[r2SCAN+rVV10, from the optical spectrum] tetragonal Pt-Tl-Bi compound PtTl2Bi2 in P4bm: Drude plasma energy ħω_p = 3.35 eV
[r2SCAN, from the optical spectrum] tetragonal platinum germanide Pt2Ge in I4/mmm: Drude plasma energy ħω_p = 7.17 eV
[r2SCAN, from the optical spectrum] LiMg2In2 in Immm: Drude plasma energy ħω_p = 7.50 eV
[r2SCAN, from the optical spectrum] hexagonal scandium niobium boride ScNbB4 in P6/mmm, wavelength: 633, thickness: 10: Drude plasma energy ħω_p = 4.40 eV
[r2SCAN+rVV10, from the optical spectrum] orthorhombic mercury zirconium chloride Hg4ZrCl5 in Cmmm, wavelength: 633, thickness: 10: Drude plasma energy ħω_p = 3.72 eV
[r2SCAN, from the optical spectrum] hexagonal calcium niobium boride CaNb2B6 in P6/mmm: Drude plasma energy ħω_p = 4.71 eV
[PBEsol, from the optical spectrum] hexagonal copper sulfide CuS in P-6m2, wavelength: 633, thickness: 200: Drude plasma energy ħω_p = 3.47 eV [measured: CuS (P63/mmc): plasma energy 4.5 eV (nanostructure, Drude fit)]
[r2SCAN, from the optical spectrum] hexagonal calcium lutetium nickel phosphide CaLuNi2P2 in P6_3/mmc: Drude plasma energy ħω_p = 4.03 eV
[r2SCAN, from the optical spectrum] hexagonal zirconium chloride ZrCl3 in P6_3/mcm, wavelength: 633, thickness: 10: Drude plasma energy ħω_p = 2.75 eV
[PBEsol, from the optical spectrum] NaTcO3 in Pm-3m, wavelength: 633, thickness: 20: Drude plasma energy ħω_p = 5.74 eV
[PBEsol, from the optical spectrum] monoclinic sodium titanium tantalum sulfide NaTiTaS4 in P2/m, wavelength: 633, thickness: 10: Drude plasma energy ħω_p = 3.72 eV
[r2SCAN, from the optical spectrum] orthorhombic iridium oxide IrO2 in Pbcn: Drude plasma energy ħω_p = 2.56 eV
[PBE, from the optical spectrum] B2 ScPt in Pm-3m, wavelength: 633, thickness: 10: Drude plasma energy ħω_p = 7.09 eV
[r2SCAN+rVV10, from the optical spectrum] orthorhombic BaGeH in Cmcm: Drude plasma energy ħω_p = 3.01 eV
[r2SCAN+rVV10, from the optical spectrum] rhombohedral lithium carbide LiC8 in R3m: Drude plasma energy ħω_p = 5.20 eV
[r2SCAN, from the optical spectrum] hexagonal barium molybdenum nitride BaMo3N6 in P6_322: Drude plasma energy ħω_p = 2.77 eV
[r2SCAN+rVV10, from the optical spectrum] tetragonal cesium copper selenide CsCu4Se3 in P4/mmm: Drude plasma energy ħω_p = 2.17 eV
[r2SCAN, from the optical spectrum] trigonal Li-Cu-Al compound Li3CuAl5 in P-3m1: Drude plasma energy ħω_p = 4.14 eV
[PBE, from the optical spectrum] tetragonal yttrium bismuth telluride YBiTe in P4/nmm, wavelength: 633, thickness: 10: Drude plasma energy ħω_p = 4.46 eV
[r2SCAN, from the optical spectrum] rhombohedral magnesium selenide Mg3Se8 in R-3: Drude plasma energy ħω_p = 2.01 eV
[r2SCAN, from the optical spectrum] hexagonal magnesium indium boride Mg2InB2 in P6_3/mmc: Drude plasma energy ħω_p = 5.96 eV
[PBEsol, from the optical spectrum] monoclinic HfTiCCl2 in P2_1/m, wavelength: 633, thickness: 10: Drude plasma energy ħω_p = 2.21 eV
[r2SCAN, from the optical spectrum] MgAuGa in P-62m: Drude plasma energy ħω_p = 5.90 eV
[r2SCAN, from the optical spectrum] CaGe3Sb3Te in P4/mmm: Drude plasma energy ħω_p = 6.40 eV